Simulation summary

* langbeinite-type Cs2Ni2Mo3O12 (100): r²SCAN+U ionization potential 6.59 eV
* rock salt SnSe (210): DFT (r2SCAN) ionization potential 4.72 eV [experiment: SnSe (orthorhombic (GeS-type, Pnma)): ionisation energy = 4.92 eV ((100) face, XPS secondary cut-off)]
* hexagonal YGaO3 (11-20) [#185]: DFT (r2SCAN) ionization potential 6.08 eV
* Sr2HfSe4 (201) [#55]: r²SCAN+rVV10 ionization potential 4.76 eV